Simulation summary

| Formula | Symmetry | Method | Result | experimental value |
|---|---|---|---|---|
| Zn4KP3 | R-3m, #166 | r2SCAN meta-GGA | gap slope with pressure -30.8 meV/GPa; calculated gap slope with log volume 1.67 eV; calculated least direct gap slope with log volume -0.57 eV; hydrostatic bulk modulus 54.2 GPa | - |
| chalcopyrite silver indium selenide | I-42d, #122 | r2SCAN+rVV10 | gap slope with pressure 19.8 meV/GPa; calculated gap slope with log volume -1.07 eV; calculated least direct gap slope with log volume -1.07 eV; hydrostatic bulk modulus 54.2 GPa | pressure slope of the gap = 27 meV/GPa (300 K, absorption), bulk modulus = 42 GPa (chalcopyrite) |
| C5H6N4O | P2_1, #4 | r2SCAN+rVV10 | gap slope with pressure -129 meV/GPa; calculated gap slope with log volume 2.33 eV; calculated least direct gap slope with log volume 1.08 eV; hydrostatic bulk modulus 18.1 GPa | - |
| stannite copper manganese tin sulfide | I-42m, #121 | r2SCAN meta-GGA | gap slope with pressure 27.3 meV/GPa; calculated gap slope with log volume -1.98 eV; calculated least direct gap slope with log volume -1.98 eV; log moment slope with log volume 0.09; hydrostatic bulk modulus 72.5 GPa | - |
| NaMg4As3O12 | I-42d, #122 | r2SCAN meta-GGA | gap slope with pressure 45.8 meV/GPa; calculated gap slope with log volume -5.50 eV; calculated least direct gap slope with log volume -5.61 eV; hydrostatic bulk modulus 120 GPa | - |
| RuLuO4 | P2_1/c, #14 | r2SCAN meta-GGA | gap slope with pressure -2.5 meV/GPa; calculated gap slope with log volume 0.44 eV; calculated least direct gap slope with log volume 0.76 eV; log moment slope with log volume 0.35; hydrostatic bulk modulus 172 GPa | - |
| CeI2O6F2 | Pna2_1, #33 | r2SCAN meta-GGA | gap slope with pressure 30.1 meV/GPa; calculated gap slope with log volume -1.39 eV; calculated least direct gap slope with log volume -1.39 eV; hydrostatic bulk modulus 46.1 GPa | - |
| TlLiCl4 | C2/m, #12 | r2SCAN+rVV10 | gap slope with pressure -70.1 meV/GPa; calculated gap slope with log volume 1.23 eV; calculated least direct gap slope with log volume 1.41 eV; hydrostatic bulk modulus 17.5 GPa | - |
| Fe2MnCa3O8 | P2_1, #4 | r2SCAN+U | gap slope with pressure 15.6 meV/GPa; calculated gap slope with log volume -2.40 eV; calculated least direct gap slope with log volume -1.70 eV; log moment slope with log volume 0.18; hydrostatic bulk modulus 154 GPa | - |
| C12H16B2CaO6 | P-1, #2 | r2SCAN+rVV10 | gap slope with pressure -97.3 meV/GPa; calculated gap slope with log volume 1.57 eV; calculated least direct gap slope with log volume 1.13 eV; hydrostatic bulk modulus 16.2 GPa | - |
| NaInSi2O6 | C2/c | r2SCAN meta-GGA | gap slope with pressure 63.1 meV/GPa; calculated gap slope with log volume -6.77 eV; calculated least direct gap slope with log volume -8.00 eV; hydrostatic bulk modulus 107 GPa | bulk modulus = 109 GPa (single crystal, single-crystal X-ray diffraction in a diamond anvil cell to 7.83 GPa) |
| LaYbO3 | Pnma | r2SCAN meta-GGA | gap slope with pressure 0.7 meV/GPa; calculated gap slope with log volume -0.10 eV; calculated least direct gap slope with log volume -0.15 eV; log moment slope with log volume 0.01; hydrostatic bulk modulus 150 GPa | - |
| Rb2Zn(H2P2O7)2·2H2O | P-1, #2 | r2SCAN meta-GGA | gap slope with pressure 79.8 meV/GPa; calculated gap slope with log volume -1.79 eV; calculated least direct gap slope with log volume -1.91 eV; hydrostatic bulk modulus 22.4 GPa | - |
| Ag2HfTeO6 | R3 | r2SCAN meta-GGA | gap slope with pressure -12.3 meV/GPa; calculated gap slope with log volume 1.07 eV; calculated least direct gap slope with log volume 1.26 eV; hydrostatic bulk modulus 86.7 GPa | - |
| SnSrSe2 | Cm, #8 | r2SCAN+rVV10 | gap slope with pressure -128 meV/GPa; calculated gap slope with log volume 4.89 eV; calculated least direct gap slope with log volume 4.89 eV; hydrostatic bulk modulus 38.2 GPa | - |
| VGaO3 | P6_3/mmc, #194 | r2SCAN+U | gap slope with pressure -6.7 meV/GPa; calculated gap slope with log volume 1.46 eV; calculated least direct gap slope with log volume 1.46 eV; log moment slope with log volume 0.08; hydrostatic bulk modulus 216 GPa | - |